Calculated properties

Calculations on Co4AlTa in F-43m with r²SCAN+rVV10 yield a density of states within about 0.2 eV of the Fermi level of 1.173 states/eV per atom.
Calculations on Ba2SrCdS4 in P2/m with HSE06 yield a calculated smallest direct gap of 2.847 eV and a hole mass (harmonic mean over directions) of 0.646 m_e.
Calculations on Lu3C2 in P-3m1 (lattice parameters set to Y3C2 values) with r²SCAN (remark: doubtful) yield a phonon-limited resistivity at 300 K of 48 μΩ cm.
With PBEsol, we obtain for ZnCdMg in Imma a bulk modulus of 62 GPa.
With PET-MAD-S 1.6 (machine-learned potential), we obtain for NaGaAs in C2/m (+3.38% shear strain between [001] and [010]) (remark: without LO-TO splitting) a highest zone-center phonon frequency of 261 cm-1.
Calculations on molybdenum phosphide (MoP) in Cmcm with HSE06 yield a volume of 14 Å³/atom. As measured, MoP (P-6m2) has a volume of 14.35 Å³/atom (diffraction).
With PET-OMAD-S (machine-learned potential), we obtain for Al3PAs2 in P3m1 (at 6 GPa) a volume of 21 Å³/atom.
Calculations on HfSeTe in P3m1 (pressure: 4.5 GPa) with r²SCAN+rVV10 (remark: without LO-TO splitting) yield a highest zone-center phonon frequency of 217 cm-1.
Calculations on Zn2STe in P3m1 (-1.5% uniaxial strain along [0001]) with PBEsol on HSE06 bands with spin–orbit coupling yield an electron mobility at 300 K (mean over directions) of 396.5 cm²/(V s), an electron mobility at 300 K (along the stress) of 443.3 cm²/(V s), an electron mobility at 300 K (across the stress, on average) of 373.2 cm²/(V s), a hole mobility at 300 K (mean over directions) of 137.1 cm²/(V s), a hole mobility at 300 K (along the stress) of 30.60 cm²/(V s) and a hole mobility at 300 K (across the stress, on average) of 190.4 cm²/(V s).
With HSE06+BSE, we obtain for ordered Sc0.25Ga0.25Al0.5N in P3m1 (pressure: 3 GPa) a binding energy of the lowest direct exciton of 0.357 eV, an energy of the lowest bright exciton of 3.929 eV and a refractive index at 589 nm with excitons of 2.413.
Calculations on FeIrTiGe in I-4m2 with AM05 yield a calculated band gap of 0.0 eV.
Calculations on ordered Ti2Mo0.5W0.5C2 in Pm (+1.5% biaxial strain in (001), no Poisson relaxation) with PET-MAD-S 1.6 (machine-learned potential) (remark: without LO-TO splitting) yield a highest zone-center phonon frequency of 645 cm-1.
With AM05, we obtain for YLaSbSe in P2/m (remark: doubtful: it includes the strain energy of another functional's geometry) an energy of mixing from La2SbSe and Y2SbSe in the R-3m structure of 33.14 meV/atom.
With mBEEF, we obtain for YAP (yttrium orthoaluminate) ((001)-plane biaxial strain: -2.4%) an energy relative to the unstrained cell of 14.92 meV/atom and a mean in-plane stress, positive in tension of -9.911 GPa.
Calculations on FeMn4 in I4/m with SevenNet-0 (machine-learned potential) (remark: not the ground state) yield a lowest optical phonon at the zone centre (negative if imaginary) of 153.0 cm⁻¹.
With HSE06, we obtain for Mg5CaAs4 in P-3m1 ((10-10)-plane biaxial strain: -4.5%) a calculated smallest direct gap of 1.963 eV, an energy relative to the unstrained cell of 31.26 meV/atom and a mean in-plane stress, positive in tension of -5.340 GPa.